Relaxed structures from a DFT study of Mg on Al's site in LaAlO3 (R-3c)

They can include metastable forms and reference structures, such as a clean host or a free molecule. Learned potentials proposed many of the starting structures, and made any amorphous part.

A periodic cell (Al39La40MgO120, charge -1), relaxed in r2SCAN:
200
Lattice="-2.6844 -4.6495 13.1107 8.0532 7.7492 8.7405 -13.4219 1.5498 4.3702" pbc="T T T"
Mg 0 0 0
La 0.001 0 3.239
La -5.369 0.001 3.277
O -2.88 -0.013 3.318
O -1.267 2.179 3.281
O 1.43 2.491 3.309
Al -8.047 1.552 4.37
Al -2.686 1.551 4.374
La -2.679 -1.548 5.463
O -6.788 0.633 5.464
O -1.424 0.64 5.468
O -9.46 0.922 5.469
O -4.112 0.94 5.478
O 1.264 0.92 5.473
O -7.875 3.103 5.462
La -5.367 3.103 5.463
O -2.516 3.108 5.459
La 0.003 3.096 5.46
O 2.861 3.098 5.474
Al -5.366 0.004 6.556
Al 0 0 6.551
Al -2.684 4.65 6.555
Al 2.688 4.65 6.558
O -6.622 -0.924 7.645
O -1.26 -0.916 7.641
O -3.938 -0.625 7.635
La -8.057 1.557 7.644
La -2.683 1.551 7.647
O -9.314 3.732 7.647
O -3.946 3.724 7.638
O 1.422 3.73 7.646
O -1.263 4.012 7.649
O -9.301 -0.627 7.653
O -5.542 1.549 7.657
O -0.164 1.548 7.652
O -10.897 1.551 7.664
O -6.631 4.019 7.651
O 4.108 4.022 7.654
La 5.393 6.213 7.662
Al -8.053 -1.55 8.74
Al -2.687 -1.545 8.736
Al -10.736 3.102 8.746
Al -5.368 3.102 8.741
Al 0 3.099 8.741
O -1.425 -2.456 9.822
O -4.129 -2.158 9.804
O -13.258 0.001 9.831
La -10.744 0.002 9.832
O -7.881 0.002 9.833
La -5.367 0.005 9.833
O -2.519 0.008 9.824
La -0.005 -0.001 9.834
O -9.474 2.181 9.834
O -4.107 2.185 9.833
O 1.26 2.184 9.833
O -6.793 2.475 9.841
O -1.422 2.47 9.835
La -8.057 4.649 9.835
O -5.19 4.65 9.822
La 2.684 4.649 9.833
La -2.682 4.65 9.836
O 0.164 4.651 9.828
O -1.426 6.831 9.835
O 3.911 6.823 9.847
O 1.248 7.123 9.832
O 6.553 7.112 9.893
Al -5.384 -3.086 10.912
Al -2.684 1.547 10.926
Al 2.685 1.55 10.925
Al -8.055 1.551 10.928
Al -5.373 6.181 10.913
Al -0.004 6.201 10.926
Al 5.352 6.194 10.939
O -3.997 -3.674 11.967
O -10.908 -1.557 12.026
La -8.056 -1.551 12.021
La -2.687 -1.577 12.031
O -5.565 -1.526 12.006
O -0.165 -1.542 12.022
O -9.317 0.622 12.014
O -3.945 0.628 12.013
O 1.428 0.629 12.011
O -11.997 0.915 12.015
O -6.633 0.931 12.023
O -1.256 0.921 12.015
La -10.741 3.099 12.018
O -8.239 3.09 12.029
La -5.366 3.099 12.021
O -2.848 3.092 12.023
La 0.001 3.097 12.02
O 2.516 3.094 12.025
O -6.639 5.237 11.996
O -1.253 5.27 12.014
O 4.109 5.265 12.016
O -3.936 5.551 12.017
O 1.426 5.565 12.015
O -5.566 7.667 11.978
O -0.167 7.746 12.023
La -2.709 7.761 12.031
Al -10.74 0 13.111
Al -5.375 0.005 13.109
Al 0.004 0.005 13.111
Al -8.056 4.645 13.111
Al -2.678 4.645 13.112
Al 2.687 4.65 13.11
La -10.735 -3.101 14.203
O -7.886 -3.096 14.198
La -5.346 -3.113 14.191
O -2.487 -3.017 14.243
O -9.478 -0.915 14.206
O -4.117 -0.902 14.204
O -12.161 -0.616 14.206
O -6.799 -0.62 14.207
O -1.414 -0.587 14.225
O -10.567 1.556 14.195
La -8.054 1.553 14.202
O -5.204 1.558 14.198
La -2.687 1.551 14.2
O 0.187 1.56 14.193
La 2.689 1.55 14.204
O -6.797 3.728 14.206
O -1.419 3.718 14.198
O 3.945 3.734 14.205
O -9.48 4.02 14.21
O -4.107 4.021 14.208
O 1.264 4.028 14.207
O -7.887 6.192 14.2
La -5.366 6.228 14.192
O -2.487 6.176 14.215
La 0.003 6.201 14.2
O 2.856 6.206 14.195
O -4.056 8.324 14.255
Al -8.049 -1.551 15.295
Al -13.404 -1.544 15.282
Al -2.68 -1.531 15.308
Al -5.369 3.103 15.295
Al 0.003 3.099 15.293
Al -2.669 7.736 15.309
O -14.606 -2.462 16.328
O -9.3 -2.474 16.39
O -11.963 -2.173 16.375
O -6.627 -2.181 16.387
La -10.735 0.001 16.389
O -8.217 -0.002 16.393
La -5.371 0 16.384
O -2.863 0 16.398
La 0.003 0.002 16.386
O -6.63 2.18 16.386
O -1.26 2.175 16.381
O -9.313 2.465 16.388
O -3.945 2.465 16.389
O 1.421 2.468 16.387
O -5.533 4.641 16.397
La -2.685 4.645 16.387
O -0.171 4.647 16.388
La 2.691 4.646 16.389
O 5.205 4.648 16.39
La -8.048 4.651 16.389
O -3.923 6.808 16.418
O -6.628 7.106 16.4
Al -2.684 1.548 17.48
Al 2.684 1.548 17.476
Al -8.052 1.55 17.481
Al -5.366 6.194 17.486
La -13.446 -1.563 18.559
O -12.16 0.627 18.568
O -6.79 0.637 18.572
O -1.421 0.631 18.571
O -9.474 0.919 18.575
O -4.106 0.925 18.583
O 1.262 0.917 18.575
O -7.889 3.102 18.569
La -5.37 3.099 18.575
O -2.51 3.1 18.564
La 0.005 3.092 18.577
O 2.844 3.099 18.558
O -4.115 5.274 18.586
O 1.249 5.277 18.569
O -6.792 5.566 18.58
O -1.43 5.574 18.576
Al -10.74 -0.001 19.664
Al -8.053 4.649 19.67
Al -2.686 4.646 19.666
O -10.913 1.552 20.747
O -9.316 3.729 20.748
O -3.94 3.709 20.744
O -5.536 1.542 20.763
La -2.685 1.546 20.759
O -0.177 1.547 20.759
La -8.054 1.553 20.761
O 1.408 3.728 20.752
O -6.628 4.01 20.753
O -1.264 4.016 20.757
La -5.373 6.197 20.758
Al -5.366 3.098 21.848
Al -0.006 3.098 21.851
O -9.482 2.159 22.912
O -6.786 2.471 22.94
O -5.173 4.663 22.904
La -8.053 4.65 22.981

A periodic cell (Al15La16MgO48, charge +1), relaxed in HSE06 with forces of up to 0.11 eV/Å left:
80
Lattice="-5.3688 3.0997 8.7405 -5.3688 -3.0997 -8.7405 0 -6.1993 8.7405" pbc="T T T"
La -5.588 -3.057 -5.408
O -4.07 -2.212 -3.364
O -5.18 -4.619 -3.342
O -6.793 -2.421 -3.255
Al -5.334 -3.105 -2.208
La -7.992 -1.574 -1.157
La -5.391 -6.205 -1.07
O -6.612 -4.038 -1.138
O -3.932 -3.736 -1.113
O -5.48 -1.563 -1.12
La -2.645 -1.522 -1.038
Mg -5.385 -9.237 0.021
Al -5.354 -0.006 0
O -7.884 -3.079 0.998
La -5.311 -3.107 1.048
O -2.493 -3.062 1.034
O -5.147 -7.602 1.111
O -6.781 -5.514 1.086
O -4.061 -5.204 1.139
O -4.095 -0.906 1.097
O -6.756 -0.682 1.087
O -1.467 -0.595 1.193
O -9.318 -0.685 1.496
Al -5.355 -6.155 2.199
Al -7.915 -1.762 2.172
Al -2.688 -1.557 2.19
O -8.658 -0.128 2.708
O -9.264 -2.615 3.234
O -3.952 -2.498 3.236
O -1.25 -2.244 3.248
O -6.691 -7.105 3.252
La -8.058 -4.738 3.289
O -5.583 -4.627 3.291
La -2.683 -4.611 3.289
O -6.627 -2.115 3.34
La -5.301 0.018 3.281
O -3.96 -6.76 3.361
O -2.862 -0.041 3.368
Al -10.727 -3.116 4.37
Al -5.365 -3.092 4.376
Al -2.688 -7.585 4.454
O -6.839 0.573 5.344
O -7.874 -6.168 5.41
O -5.149 -1.537 5.44
La -5.368 -6.176 5.475
O -2.453 -6.152 5.483
O -9.485 -4.008 5.509
O -4.098 -4.015 5.456
O -6.782 -3.705 5.497
O -1.429 -3.668 5.478
La -8.066 -1.603 5.531
La -2.687 -1.572 5.494
O -4.114 0.962 5.515
Al -8.031 -4.66 6.561
Al -2.677 -4.623 6.56
Al -5.358 -0.029 6.561
O -9.202 -5.639 7.623
O -3.932 -5.581 7.636
O -6.59 -5.294 7.629
O -1.289 -5.217 7.606
La -5.345 -3.111 7.643
O -6.639 -0.977 7.59
O -3.933 -0.676 7.641
O -8.227 -3.112 7.679
O -2.873 -3.102 7.676
O -5.533 1.426 7.731
Al -2.678 -1.554 8.732
Al -8.041 -1.537 8.732
La -8.042 -4.58 9.753
O -5.194 -4.631 9.805
La -2.67 -4.633 9.796
O -6.751 -2.405 9.835
La -5.403 -0.082 9.849
O -4.09 -2.164 9.892
Al -5.385 -3.13 10.939
O -6.734 -4.147 11.932
O -4.004 -3.797 12.036
O -5.574 -1.641 12.098
Al -2.722 -4.637 13.127
La -5.329 -3.063 14.284

A periodic cell (Al15La16MgO48, charge -1), relaxed in HSE06:
80
Lattice="-5.3688 3.0997 8.7405 -5.3688 -3.0997 -8.7405 0 -6.1993 8.7405" pbc="T T T"
La -5.368 -3.101 -5.504
Al -5.367 -6.196 -4.369
O -5.183 -4.622 -3.305
O -6.794 -2.458 -3.268
O -4.105 -2.145 -3.25
Al -5.367 -3.096 -2.184
La -5.375 -6.22 -1.078
O -6.621 -4.058 -1.114
O -3.936 -3.722 -1.096
O -5.569 -1.568 -1.065
La -8.068 -1.535 -1.075
La -2.663 -1.54 -1.08
Mg -5.367 -9.295 0.002
Al -8.052 -4.646 0.002
Al -2.683 -4.647 0.001
O -5.121 -7.646 1.112
O -6.802 -5.578 1.086
O -4.103 -5.195 1.142
O -7.826 -3.102 1.088
La -5.367 -3.094 1.089
O -2.474 -3.073 1.051
O -9.439 -0.995 1.146
O -4.148 -0.931 1.118
O -6.799 -0.582 1.106
O -1.512 -0.582 1.172
Al -5.364 -6.18 2.198
Al -8.04 -1.558 2.198
Al -2.698 -1.551 2.197
O -6.631 -7.175 3.244
O -3.937 -6.792 3.312
La -8.066 -4.661 3.274
O -5.597 -4.664 3.309
La -2.664 -4.653 3.28
O -9.281 -2.522 3.294
O -3.929 -2.535 3.254
O -6.603 -2.15 3.278
O -1.238 -2.179 3.263
O -8.258 -0.004 3.297
La -5.374 0.019 3.277
O -2.91 -0.038 3.349
Al -8.052 -7.746 4.371
Al -2.683 -7.746 4.372
Al -5.367 -3.096 4.372
O -7.826 -6.156 5.393
O -2.476 -6.189 5.446
O -1.453 -3.673 5.449
O -5.137 -1.528 5.434
O -6.797 0.598 5.429
La -5.361 -6.212 5.465
O -9.498 -4.015 5.48
O -4.131 -4.042 5.465
O -6.805 -3.657 5.489
La -8.073 -1.54 5.464
La -2.668 -1.534 5.469
O -4.104 0.98 5.499
Al -8.037 -4.642 6.545
Al -2.695 -4.635 6.545
Al -5.372 -0.013 6.547
O -9.223 -5.61 7.569
O -3.935 -5.612 7.637
O -6.588 -5.264 7.625
O -1.295 -5.198 7.596
O -6.633 -0.999 7.602
O -5.613 1.454 7.631
O -8.263 -3.123 7.693
La -5.368 -3.1 7.655
O -2.909 -3.09 7.655
O -3.933 -0.615 7.657
Al -5.367 -6.196 8.742
La -8.072 -4.655 9.823
La -2.669 -4.658 9.819
O -5.166 -4.626 9.808
O -6.8 -2.472 9.841
La -5.361 0.028 9.821
O -4.115 -2.134 9.858
Al -5.367 -3.097 10.927
O -6.63 -4.048 11.992
O -3.942 -3.735 12.012
O -5.553 -1.572 12.049
La -5.367 -3.094 14.248

A periodic cell (Al15La16MgO48, net moment 1 μB), relaxed in HSE06:
80
Lattice="-5.3688 3.0997 8.7405 -5.3688 -3.0997 -8.7405 0 -6.1993 8.7405" pbc="T T T"
La -5.373 -3.096 -5.495
Al -5.365 -6.191 -4.368
O -5.188 -4.609 -3.32
O -6.786 -2.443 -3.262
O -4.101 -2.128 -3.242
Al -5.365 -3.096 -2.188
La -5.38 -6.214 -1.073
O -6.622 -4.05 -1.119
O -3.932 -3.74 -1.111
La -8.024 -1.532 -1.088
O -5.541 -1.573 -1.049
La -2.754 -1.528 -1.037
Mg -5.38 -9.269 -0.005
Al -8.053 -4.639 0.002
O -2.485 -3.074 1.045
O -5.137 -7.642 1.102
O -6.798 -5.555 1.094
O -4.1 -5.201 1.138
O -7.838 -3.091 1.074
La -5.373 -3.11 1.099
O -4.158 -0.92 1.132
O -6.816 -0.574 1.109
O -1.518 -0.604 1.131
O -9.465 -0.987 1.16
Al -5.362 -6.183 2.193
Al -8.032 -1.572 2.199
Al -2.691 -1.554 2.192
O -6.627 -7.166 3.245
O -1.226 -2.182 3.248
La -5.346 0.008 3.247
O -3.935 -6.818 3.288
La -8.05 -4.666 3.273
O -5.568 -4.675 3.319
La -2.672 -4.646 3.277
O -9.276 -2.522 3.292
O -3.919 -2.526 3.26
O -6.592 -2.18 3.255
O -2.873 -0.035 3.334
O -8.189 -0.03 3.386
Al -8.048 -7.747 4.369
Al -2.707 -7.702 4.373
Al -5.364 -3.096 4.369
O -7.839 -6.152 5.385
O -2.496 -6.167 5.431
O -1.448 -3.665 5.442
O -5.164 -1.514 5.408
La -5.373 -6.196 5.457
O -9.489 -3.988 5.489
O -4.13 -4.017 5.478
O -6.803 -3.667 5.489
La -8.089 -1.584 5.488
La -2.656 -1.535 5.458
O -6.775 0.681 5.529
O -4.097 0.96 5.49
Al -8.041 -4.652 6.549
Al -2.692 -4.625 6.544
Al -5.323 -0.075 6.55
O -5.676 1.463 7.521
O -9.229 -5.634 7.563
O -3.947 -5.593 7.645
O -6.596 -5.285 7.621
O -1.296 -5.193 7.584
O -6.617 -1.016 7.603
O -8.253 -3.138 7.707
La -5.365 -3.123 7.663
O -2.899 -3.08 7.659
O -3.938 -0.599 7.666
Al -8.047 -1.553 8.743
Al -5.38 -6.189 8.75
La -8.075 -4.638 9.818
O -5.18 -4.624 9.81
La -2.663 -4.645 9.817
O -6.799 -2.465 9.859
O -4.113 -2.141 9.86
La -5.367 -0.015 9.87
Al -5.367 -3.105 10.933
O -6.622 -4.059 12.014
O -3.94 -3.745 12.006
O -5.541 -1.567 12.047
La -5.355 -3.068 14.219

A periodic cell (Al15La16MgO48, net moment 1 μB), relaxed in HSE06 with forces of up to 0.12 eV/Å left:
80
Lattice="-5.3688 3.0997 8.7405 -5.3688 -3.0997 -8.7405 0 -6.1993 8.7405" pbc="T T T"
La -5.339 -3.089 -5.475
Al -5.37 -6.195 -4.367
O -5.186 -4.638 -3.283
O -6.797 -2.476 -3.294
O -4.105 -2.16 -3.257
Al -5.376 -3.098 -2.186
La -5.359 -6.212 -1.076
O -6.63 -4.04 -1.113
O -3.94 -3.71 -1.086
O -5.565 -1.555 -1.09
La -8.062 -1.522 -1.069
La -2.699 -1.546 -1.116
Mg -5.35 -9.268 0.004
Al -8.053 -4.637 -0.004
Al -2.68 -4.645 0.003
Al -5.37 -0.003 0.002
O -5.125 -7.66 1.143
O -6.792 -5.575 1.068
O -4.093 -5.212 1.134
O -7.844 -3.111 1.102
La -5.386 -3.112 1.081
O -2.464 -3.084 1.067
O -9.462 -1.01 1.148
O -4.154 -0.962 1.113
O -6.811 -0.597 1.091
O -1.532 -0.576 1.214
Al -5.359 -6.178 2.2
Al -8.05 -1.559 2.196
Al -2.722 -1.619 2.19
O -6.629 -7.139 3.258
O -3.935 -6.785 3.329
La -2.666 -4.665 3.287
La -8.057 -4.642 3.284
O -5.583 -4.644 3.286
O -9.288 -2.502 3.304
O -3.93 -2.505 3.28
O -1.252 -2.166 3.282
O -6.609 -2.146 3.283
O -8.238 0.009 3.279
La -5.414 0.016 3.256
O -2.852 0.007 3.258
Al -8.021 -7.703 4.367
Al -5.368 -3.099 4.374
O -7.84 -6.181 5.431
O -6.798 0.586 5.43
O -4.099 0.894 5.42
La -5.365 -6.203 5.468
O -2.472 -6.209 5.475
O -4.122 -4.056 5.454
O -9.493 -4.028 5.468
O -6.804 -3.69 5.473
O -1.44 -3.703 5.453
La -8.075 -1.558 5.466
O -5.155 -1.56 5.465
La -2.663 -1.559 5.491
Al -2.694 -4.639 6.549
Al -5.385 -0.04 6.546
Al -8.037 -4.644 6.55
O -9.222 -5.582 7.591
O -6.588 -5.252 7.638
O -1.311 -5.186 7.635
La -5.384 -3.101 7.65
O -2.911 -3.072 7.632
O -6.633 -0.966 7.623
O -5.59 1.498 7.591
O -3.936 -5.599 7.651
O -8.248 -3.099 7.666
O -3.941 -0.596 7.666
La -8.075 -4.644 9.814
O -5.168 -4.648 9.838
La -2.691 -4.595 9.788
O -6.79 -2.482 9.83
O -4.101 -2.168 9.848
La -5.338 -0.011 9.84
Al -5.367 -3.099 10.931
O -6.624 -4.032 12.011
O -3.937 -3.715 12.029
O -5.551 -1.555 12.024
Al -8.049 -4.647 13.114
La -5.364 -3.081 14.237

A periodic cell (Al15La16MgO48, charge +1), relaxed in DD-RSH-CAM with forces of up to 0.15 eV/Å left:
80
Lattice="-5.3688 3.0997 8.7405 -5.3688 -3.0997 -8.7405 0 -6.1993 8.7405" pbc="T T T"
La -5.588 -3.056 -5.414
O -4.064 -2.206 -3.365
O -5.182 -4.617 -3.342
O -6.786 -2.417 -3.257
Al -5.329 -3.105 -2.208
La -7.984 -1.571 -1.159
La -5.389 -6.202 -1.068
O -6.613 -4.029 -1.138
O -3.931 -3.738 -1.109
O -5.471 -1.563 -1.124
La -2.647 -1.52 -1.033
Mg -5.394 -9.231 0.015
Al -8.043 -4.656 -0.007
Al -5.355 -0.006 0.001
O -7.885 -3.086 0.997
La -5.31 -3.108 1.046
O -2.503 -3.065 1.036
O -5.161 -7.603 1.116
O -6.778 -5.516 1.088
O -4.055 -5.214 1.137
O -4.09 -0.901 1.092
O -6.746 -0.695 1.084
O -1.471 -0.604 1.192
O -9.311 -0.7 1.482
Al -5.35 -6.159 2.2
Al -7.914 -1.77 2.164
Al -2.69 -1.557 2.19
O -8.654 -0.144 2.674
O -9.267 -2.619 3.228
O -3.959 -2.487 3.238
O -6.698 -7.095 3.254
La -8.058 -4.739 3.29
O -5.573 -4.629 3.29
La -2.685 -4.607 3.289
O -1.256 -2.246 3.252
O -6.636 -2.125 3.335
La -5.306 0.022 3.284
O -3.957 -6.765 3.366
O -2.849 -0.036 3.364
Al -10.725 -3.113 4.37
Al -5.37 -3.092 4.373
Al -2.682 -7.574 4.463
O -7.879 -6.169 5.415
O -5.163 -1.54 5.443
O -6.841 0.583 5.353
La -5.366 -6.174 5.473
O -2.458 -6.146 5.486
O -9.48 -4 5.507
O -4.099 -4.001 5.458
O -6.776 -3.717 5.498
O -1.424 -3.669 5.481
La -8.067 -1.604 5.539
La -2.688 -1.567 5.495
O -4.109 0.955 5.516
Al -8.033 -4.66 6.563
Al -2.68 -4.62 6.558
Al -5.353 -0.03 6.567
O -9.207 -5.627 7.619
O -3.939 -5.571 7.636
O -6.594 -5.301 7.628
O -1.304 -5.217 7.604
La -5.348 -3.113 7.648
O -6.641 -0.969 7.596
O -3.932 -0.682 7.643
O -8.219 -3.11 7.679
O -2.867 -3.101 7.676
O -5.527 1.425 7.723
Al -8.04 -1.538 8.734
La -8.048 -4.592 9.758
O -5.202 -4.631 9.809
La -2.677 -4.633 9.795
O -6.749 -2.405 9.836
O -4.087 -2.174 9.889
La -5.406 -0.091 9.851
Al -5.384 -3.128 10.94
O -6.736 -4.133 11.941
O -4.005 -3.797 12.038
O -5.568 -1.637 12.094
Al -2.722 -4.637 13.129
La -5.322 -3.06 14.286

A periodic cell (Al15La16MgO48, net moment 1 μB), relaxed in DD-RSH-CAM with forces of up to 0.11 eV/Å left:
80
Lattice="-5.3688 3.0997 8.7405 -5.3688 -3.0997 -8.7405 0 -6.1993 8.7405" pbc="T T T"
La -5.372 -3.094 -5.495
Al -5.366 -6.191 -4.372
O -5.199 -4.628 -3.286
O -6.804 -2.465 -3.275
O -4.11 -2.166 -3.268
Al -5.367 -3.091 -2.191
La -5.406 -6.171 -1.092
O -6.641 -4.014 -1.101
O -3.951 -3.723 -1.091
La -2.67 -1.551 -1.073
O -5.552 -1.541 -1.097
La -8.022 -1.634 -1.036
Al -2.688 -4.652 0
Mg -0.026 -0.034 0.003
O -5.112 -7.678 1.115
O -6.791 -5.599 1.078
O -4.095 -5.221 1.128
O -7.831 -3.13 1.118
La -5.345 -3.097 1.101
O -2.49 -3.091 1.072
O -9.41 -0.997 1.093
O -4.139 -0.935 1.105
O -6.787 -0.603 1.094
O -1.508 -0.61 1.163
Al -5.352 -6.17 2.194
Al -8.045 -1.55 2.189
Al -2.695 -1.548 2.192
La -8.067 -4.629 3.246
O -6.649 -7.084 3.339
O -3.945 -6.79 3.315
O -5.573 -4.631 3.279
La -2.67 -4.638 3.272
O -9.304 -2.481 3.28
O -3.936 -2.493 3.271
O -1.249 -2.169 3.276
O -6.622 -2.144 3.29
O -8.258 0.015 3.27
La -5.372 0.004 3.277
O -2.886 -0.008 3.307
Al -2.693 -7.746 4.37
Al -5.368 -3.095 4.37
Al -2.714 1.508 4.378
O -1.446 -3.694 5.435
La -8.079 -1.525 5.448
O -6.803 0.601 5.414
La -5.322 -6.211 5.485
O -2.511 -6.202 5.459
O -9.477 -3.998 5.458
O -4.122 -4.041 5.463
O -6.801 -3.699 5.455
O -5.166 -1.553 5.46
La -2.681 -1.551 5.452
O -4.112 0.924 5.477
O -7.942 -6.194 5.565
Al -7.995 -4.55 6.546
Al -2.679 -4.638 6.548
Al -5.382 -0.016 6.543
O -9.181 -5.662 7.445
O -6.573 -5.213 7.644
O -1.264 -5.193 7.583
O -2.875 -3.083 7.643
O -6.653 -0.988 7.603
O -5.611 1.454 7.605
O -3.92 -5.585 7.659
O -8.283 -3.129 7.69
La -5.342 -3.08 7.663
O -3.949 -0.637 7.678
Al -5.362 -6.187 8.744
Al -2.681 -1.564 8.753
La -2.673 -4.668 9.819
O -5.163 -4.639 9.847
O -6.784 -2.477 9.826
La -5.376 0.02 9.823
La -8.025 -4.642 9.88
O -4.099 -2.164 9.859
Al -5.357 -3.093 10.932
O -6.638 -4.026 11.999
O -5.547 -1.554 12.026
O -3.941 -3.711 12.054
La -5.4 -3.103 14.198

A periodic cell (Al15La16MgO48, charge -1), relaxed in DD-RSH-CAM:
80
Lattice="-5.3688 3.0997 8.7405 -5.3688 -3.0997 -8.7405 0 -6.1993 8.7405" pbc="T T T"
La -5.368 -3.098 -5.504
Al -5.367 -6.196 -4.369
O -5.19 -4.622 -3.305
O -6.791 -2.454 -3.267
O -4.102 -2.152 -3.25
Al -5.367 -3.096 -2.184
La -5.374 -6.217 -1.078
O -6.624 -4.052 -1.114
O -3.939 -3.726 -1.096
O -5.562 -1.568 -1.066
La -8.066 -1.536 -1.075
La -2.663 -1.539 -1.081
Mg -5.367 -9.295 0.001
Al -8.052 -4.646 0.002
Al -2.683 -4.647 0.002
O -5.131 -7.643 1.116
O -6.8 -5.573 1.086
O -4.099 -5.202 1.14
O -7.834 -3.103 1.088
La -5.37 -3.096 1.088
O -2.483 -3.074 1.052
O -9.433 -0.991 1.149
O -4.146 -0.927 1.117
O -6.795 -0.588 1.105
O -1.511 -0.594 1.174
Al -5.363 -6.18 2.197
Al -8.041 -1.558 2.197
Al -2.697 -1.55 2.197
O -6.635 -7.167 3.246
O -3.939 -6.798 3.312
La -8.064 -4.659 3.274
O -5.587 -4.664 3.308
La -2.663 -4.652 3.28
O -9.286 -2.515 3.294
O -3.933 -2.526 3.255
O -6.607 -2.156 3.277
O -1.241 -2.184 3.264
O -8.25 -0.004 3.297
La -5.373 0.021 3.278
O -2.902 -0.036 3.348
Al -8.052 -7.747 4.372
Al -2.683 -7.746 4.372
Al -5.367 -3.096 4.371
O -7.834 -6.158 5.395
O -2.484 -6.189 5.445
O -1.449 -3.678 5.448
O -5.146 -1.528 5.435
O -6.795 0.603 5.43
La -5.361 -6.213 5.463
O -9.495 -4.011 5.479
O -4.127 -4.035 5.466
O -6.801 -3.666 5.488
La -8.073 -1.542 5.464
La -2.67 -1.533 5.469
O -4.1 0.973 5.497
Al -8.037 -4.642 6.545
Al -2.694 -4.635 6.545
Al -5.372 -0.013 6.547
O -9.223 -5.6 7.567
O -3.94 -5.605 7.638
O -6.59 -5.269 7.626
O -1.302 -5.202 7.593
O -6.637 -0.992 7.604
O -5.603 1.451 7.627
O -8.255 -3.121 7.692
La -5.369 -3.097 7.655
O -2.901 -3.09 7.655
O -3.935 -0.621 7.657
Al -5.367 -6.196 8.742
La -8.072 -4.654 9.823
La -2.67 -4.66 9.82
O -5.173 -4.626 9.809
O -6.797 -2.467 9.842
La -5.362 0.024 9.82
O -4.111 -2.141 9.857
Al -5.367 -3.097 10.927
O -6.633 -4.042 11.993
O -3.944 -3.739 12.012
O -5.546 -1.572 12.048
La -5.369 -3.096 14.247

A periodic cell (Al15La16MgO48, net moment 1 μB), relaxed in DD-RSH-CAM:
80
Lattice="-5.3688 3.0997 8.7405 -5.3688 -3.0997 -8.7405 0 -6.1993 8.7405" pbc="T T T"
La -5.366 -3.096 -5.499
Al -5.364 -6.188 -4.367
O -5.192 -4.607 -3.32
O -6.774 -2.436 -3.265
O -4.092 -2.131 -3.241
Al -5.363 -3.096 -2.19
La -5.384 -6.209 -1.074
O -6.625 -4.039 -1.119
O -3.932 -3.748 -1.115
La -8.014 -1.531 -1.086
O -5.532 -1.573 -1.047
La -2.777 -1.525 -1.035
Mg -5.384 -9.262 -0.003
Al -8.052 -4.638 0.002
O -2.493 -3.077 1.047
O -5.147 -7.642 1.105
O -6.797 -5.552 1.096
O -4.099 -5.208 1.134
O -7.84 -3.098 1.082
La -5.374 -3.115 1.102
O -9.461 -0.994 1.147
O -4.158 -0.911 1.135
O -6.813 -0.582 1.11
O -1.517 -0.617 1.124
Al -5.36 -6.184 2.191
Al -8.038 -1.57 2.199
Al -2.686 -1.551 2.191
O -6.629 -7.158 3.247
O -1.228 -2.187 3.248
La -5.346 0.006 3.244
O -3.936 -6.823 3.284
La -8.049 -4.668 3.272
O -5.559 -4.675 3.317
La -2.675 -4.641 3.28
O -9.279 -2.517 3.294
O -3.923 -2.514 3.26
O -6.596 -2.191 3.254
O -2.862 -0.032 3.328
O -8.179 -0.027 3.395
Al -8.046 -7.748 4.369
Al -2.712 -7.695 4.371
Al -5.364 -3.097 4.369
O -7.846 -6.153 5.387
O -2.508 -6.16 5.426
O -1.441 -3.67 5.442
O -5.173 -1.515 5.405
La -5.371 -6.194 5.456
O -9.483 -3.98 5.485
O -4.128 -4.007 5.476
O -6.8 -3.678 5.489
La -8.089 -1.588 5.487
La -2.652 -1.532 5.454
O -4.084 0.947 5.486
O -6.756 0.705 5.572
Al -2.693 -4.622 6.542
Al -5.311 -0.091 6.547
Al -8.045 -4.655 6.551
O -5.7 1.463 7.466
O -9.238 -5.632 7.556
O -3.956 -5.583 7.647
O -6.603 -5.295 7.623
O -1.307 -5.192 7.586
O -6.609 -1.021 7.612
O -8.248 -3.14 7.707
La -5.364 -3.129 7.662
O -2.896 -3.074 7.655
O -3.941 -0.592 7.674
Al -8.045 -1.554 8.744
Al -5.383 -6.187 8.753
La -8.075 -4.639 9.821
O -5.19 -4.625 9.813
La -2.661 -4.646 9.819
O -6.799 -2.464 9.867
O -4.111 -2.149 9.858
La -5.367 -0.022 9.88
Al -5.367 -3.108 10.935
O -6.619 -4.054 12.028
O -3.941 -3.749 12.005
O -5.531 -1.564 12.043
La -5.353 -3.07 14.212
